Within PBEsol, CuF4Mg in Cmmm is found to have an electronic DOS in a window of about ±0.2 eV centered on the Fermi energy of 0.525 states/eV per atom, a spin polarisation in the vicinity of the Fermi level of -100 % and a maximum spin magnetic moment on a single atom of 0.744 μ_B. CdZnO2 in P-4m2 was studied in SevenNet-l3i5 (machine-learned potential), where its cell volume per atom equals 14.6 Å³ per atom. Within RPBE, Hf2O10Zr3 in R-3m is found to have a directional harmonic mean hole mass ⟨1/mh*⟩⁻¹ of 0.714 m0. AgCu3O2 in R-3m was studied in SevenNet-0 (machine-learned potential), where its cell volume per atom equals 14.0 Å³ per atom. Within PBEsol, AlGaIn2Se6 in P1 (at the lattice parameters of In2AlGaS6) is found to have an effective mass of electrons of 0.12 m0. Within PET-MAD-S 1.6 (machine-learned potential), 4H-Au in P63/mmc (ε_[0001] = -1.5%, uniaxial) is found to have a cell volume per atom of 17.8 Å³ per atom. In experiments on unstrained Au (Fm-3m), the volume is 16.88 Å³/atom (293 K, diffraction). LiNbO3-type LiO3Ta (under biaxial strain of +2.25% in the (0001) plane) was studied in PBE (remark: without LO-TO splitting), where its highest-frequency Γ mode without LO–TO splitting equals 883 cm^-1. Within revPBE, fcc H3La (ε_[110] = -1%, uniaxial) is found to have a lowest Γ-point phonon frequency excluding acoustic modes (imaginary reported as negative) of 253.3 cm^-1. Within r2SCAN, WMoS2Se2 in Pm (-0.5% biaxial strain in the (001) plane) (remark: doubtful) is found to have an effective mass of electrons of 0.55 m0. AgAl3 in Pm-3m was studied in PBEsol, where its bulk modulus equals 91 GPa. Within PBE+U, colquiriite-type CaCrF6Li is found to have a lattice constant a of 5.182 Å and a c-axis length of 9.895 Å. Measurements on it find a = 5.095, c = 9.72 Å (LiCaAlF6 type). AsGaInP in Cm was studied in PBEsol, where its formation enthalpy equals -0.24 eV atom⁻¹.